Computed values

Crystal  Symmetry  System  experiment  Functional  Remark  Volume [Å³/atom]
InB5As6  Amm2  at 6 GPa  -  GFN1-xTB (tight binding)  doubtful: it relaxed to a cell whose proportions differ from the given one's by over 8%  15.2
GeMo3C3Sn  P3m1  -  -  PET-OMat-S (machine-learned potential)  -  15.7
tetragonal ZrO2  -  -  volume = 11.13 Å³/atom (diffraction)  CHGNet 0.3.0 (machine-learned potential)  -  11.7
GaIn3S4  I422  at 0.5 GPa  -  PET-MAD-S 1.6 (machine-learned potential)  -  24.0
Ta2CN  C2/m  -  -  DFT (LDA)  -  10.6
Ga4InSb3As2  R3m  -  -  PET-OMAD-S (machine-learned potential)  -  27.3
Hf2SrBaO6  P4/mmm  -  -  DFT-PBEsol  -  14.0
AuSbTe2  R3m  -0.5% biaxial strain in the (0001) plane  -  DFT-PBE  -  27.7
Au2Na  Fd-3m  -  volume = 20.16 Å³/atom (diffraction)  DFT-PBEsol  -  19.8
Pt4NaSb2  R-3m  -  -  DFT-r2SCAN  -  20.0
Hf3InN4  Pm-3m  -  -  SevenNet-l3i5 (machine-learned potential)  -  12.1
In2SrSbP  P63mc  -  -  DFT-PBE  -  31.0
rutile TiO2  P42/mnm  +0.5% biaxial strain in the (001) plane  unstrained TiO2 (P42/mnm): volume = 10.39 Å³/atom (300 K, diffraction)  DFT-PBEsol  -  10.4
LuY2LaO6  Cm  -  -  MACE-MPA-0+D3(BJ) (machine-learned potential)  -  14.3
InN  -  -  volume = 15.39 Å³/atom (diffraction)  PET-MAD-S 1.6+D3(BJ) (machine-learned potential)  -  15.4
Si3Ge7  R3m  -  -  DFT-PBEsol  -  21.8